Computed values

Co4CuSe8 (space group F-43m) by LDA -> density of states within about 0.4 eV of the Fermi level 0.583 states/eV per atom
AlCu2FeO4 (space group P-3m1, No. 164), +2% biaxial strain in the (10-10) plane by r²SCAN -> largest spin moment on one atom 4.062 μB
oxammite (C2H10N2O5), +1.6% biaxial strain in the (100) plane by HSE06+D3 -> volume 8.1 Å³/atom [expt.: unstrained C2H10N2O5 (P21212): volume = 8.30 Å³/atom (diffraction)]
Li6UO6 (space group R-3m), +1% uniaxial strain along [1-100] by r²SCAN -> mean transverse strain -0.295 %
WMo2S2Se2Te2 (space group P3m1), -1% biaxial strain in the (0001) plane by r2SCAN+SOC (remark: doubtful: the smearing may have much effect on the result) -> calculated band gap 0.00 eV
Ge8Si3Sn (space group P3m1, No. 156) by r²SCAN -> lattice constant a 4.006 Å, lattice constant c 19.88 Å, density 4.713 g/cm³, mean distance to the nearest neighbour 2.440 Å
AuF6Ni (space group P3, No. 143) by r²SCAN -> formation energy -1.48 eV/atom
GeHgLi2S2Se2 (space group Fmm2, No. 42), +2% biaxial strain in the (001) plane by evGW0@r2SCAN -> calculated smallest direct gap 2.561 eV